1. TiRhNi2 in P4/mmm: SOGGA11 volume 13.2 Å³/atom
2. tetragonal InAu2Y3 in P4/mmm, (100) in-plane biaxial strain of -1%: HSE06 volume 24.1 Å³/atom
3. Sn3Pb2Si3 in Amm2, at 3 GPa: HSE06 lowest optical phonon at the zone centre (negative if imaginary) 12.46 cm⁻¹
4. hexagonal ScSe (scandium monoselenide) in P63mc: vdW-DF-cx calculated band gap 0.00 eV
5. orthorhombic AuPtAg10 in Fmmm, ε_biax = +3% in the (100) plane, all other strains zero: r2SCAN (remark: without LO-TO splitting) top optical phonon 151 cm-1
6. hydrogen bromide phase III, at 1 GPa: HSE06+D3 lowest optical phonon at the zone centre (negative if imaginary) 48.57 cm⁻¹
7. TiCuZnIn in Pmmm: HSE06 (remark: doubtful: it relaxed to a cell whose proportions differ from the given one's by over 8%) lowest optical phonon at the zone centre (negative if imaginary) 73.38 cm⁻¹
8. tetragonal InZn2Hf3 in P4/mmm, +1% [001] uniaxial strain, lateral dimensions fixed: HSE06 lowest optical phonon at the zone centre (negative if imaginary) 60.29 cm⁻¹
9. orthorhombic Co3Mn3Zr3SiGe2 in Imm2: r2SCAN+rVV10 (remark: doubtful: it includes the strain energy of another functional's geometry) energy of mixing from ZrMnCoGe and ZrMnCoSi in the F-43m structure -0.345 meV/atom
10. LiScPtSn in F-43m, +3% biaxial strain in the (001) plane, other dimensions held: r2SCAN calculated smallest direct gap 1.380 eV
11. Cd3SeTe2 in I-4m2: PBEsol lowest optical phonon at the zone centre (negative if imaginary) 31.37 cm⁻¹, mean lattice thermal conductivity at 300 K 4.277 W/(m K), lattice thermal conductivity across the c axis at 300 K 4.636 W/(m K), mean lattice thermal conductivity at 300 K with a single isotope of each element 4.339 W/(m K)
12. monoclinic AsTe2 in C2/m: HSE06 energy of formation 0.07 eV/atom
13. rhombohedral NaLuS2 (sodium lutetium sulfide) in R-3m, (0001) in-plane biaxial strain of +1.5%: DD-RSH-CAM calculated smallest direct gap 5.101 eV
14. V3Ni in Pm-3n: r2SCAN volume 12.5 Å³/atom
15. tetragonal Ga4Mg4PN3 in I4mm: PET-OMAD-S (machine-learned potential) (remark: doubtful: the cell and its end members may not have kept one structure) energy of mixing from MgGaN and MgGaP in the P4/nmm structure 102.5 meV/atom
16. tetragonal RhBaGe3 in I4mm: MS2 density of states within about 0.2 eV of the Fermi level 0.375 states/eV per atom
17. ceria (cerium(IV) oxide), +1.5% strain applied along the [001] axis: PET-OMat-S+D3(BJ) (machine-learned potential) volume 13.5 Å³/atom; vs measured: unstrained CeO2 (Fm-3m): volume 13.18 Å³/atom (298 K, diffraction)
18. tetragonal CdCuAgSiTe4 in I-4: PET-OMat-S (machine-learned potential) volume 30.4 Å³/atom
19. orthorhombic Sn2Pb2MgTe5 in Imm2: TM (remark: doubtful: the gap is so narrow that the bands may be inverted) hole mass (harmonic mean over directions) 0.197 m_e
20. tetragonal Al6RhSr in P4/mmm: PBEsol lowest optical phonon at the zone centre (negative if imaginary) 95.16 cm⁻¹, resistivity from phonons at 300 K (in the basal plane) 11.08 μΩ cm, resistivity from phonons at 300 K (along c) 21.86 μΩ cm, electron-phonon coupling constant λ 0.314, electrons' mean free path at 300 K 11.60 nm
21. Ag2H6P2IBr in Pm: PBEsol transverse speed of sound in a polycrystal 1.042 km/s, elastic Debye temperature 134.2 K
22. KZnAs in P-6m2: vdW-DF3-opt2 volume 25.9 Å³/atom; vs measured: KZnAs (P63/mmc): volume 26.43 Å³/atom (diffraction)
23. orthorhombic RbO in Immm: BLYP hole mass (harmonic mean over directions) 3.374 m_e
24. Hf3TiSe5Te3 in P3m1: MS2 (remark: doubtful: it includes the strain energy of another functional's geometry) energy of formation -1.13 eV/atom